DFT results

GaZnGeN<sub>3</sub> (space group C222<sub>1</sub>); DFT-HSE06; calculated smallest direct gap 2.89 eV; bandgap calculated with spin–orbit coupling (SOC) 2.89 eV; vs experimental value: GaZnGeN3 (alloy, P63mc): band gap 3.03 eV (diffuse reflectance)